Calculated properties

HfSnGe2O8 in #82; PBEsol (remark: doubtful); directional harmonic mean hole mass ⟨1/mh*⟩⁻¹: 4.629 m_0
TlGaTe2 in #140; LDA; atomic volume: 28.2 A^3/atom; vs experiment: volume 30.48 Å³/atom (diffraction)
Ti3HfCP3 in R3m; PBE; atomic volume: 14.7 A^3/atom
CsCl-type CoTi; r2SCAN+rVV10; magnetization M: 0.45 μB/atom
VF2 in #136; PBE; unit-cell edge length a: 4.829 Å; cell length c: 3.286 Å; mass density: 3.854 g/cc; average nearest-neighbor distance: 2.093 Å; distance from fluorine to the closest atom in its first coordination shell: 2.093 Å; longest F–neighbour distance in the first coordination sphere: 2.109 Å; vs experiment: a = 4.803, c = 3.235 Å (diffraction), density 3960 kg/m³ (tetragonal)
BeMgO2 in P3m1; PBE; atomic volume: 9.6 A^3/atom
GaAlNP in #8; PBEsol (remark: doubtful: the gap is so narrow that the bands may be crossed or inverted); calculated min. direct gap: 0.261 eV
zinc-blende FeN in F-43m; LDA; atomic volume: 9.0 A^3/atom; vs experiment: volume 9.99 Å³/atom (diffraction)